## GdAg2 (I4/mmm)
PET-OMat (a learned potential that was trained on PBE), at its own relaxed structure and not DFT's results
E_form: -0.3 eV per atom

## SnF4 (I4/mmm)
HSE06 results
theoretical direct band gap: 5.99 eV

## ZnWO4 (P2/c)
B3LYP results
lattice parameter a: 4.732 Å
lattice parameter b: 5.834 Å
c lattice constant: 4.950 Å
β angle: 90.95 degrees
measured: a = 4.698, b = 5.722, c = 4.928 Å (powder XRD, on the paper's own axes)

## Zn2MoO4(TeO3) (P21)
vdW-DF2 results
E_form: -1.8 eV per atom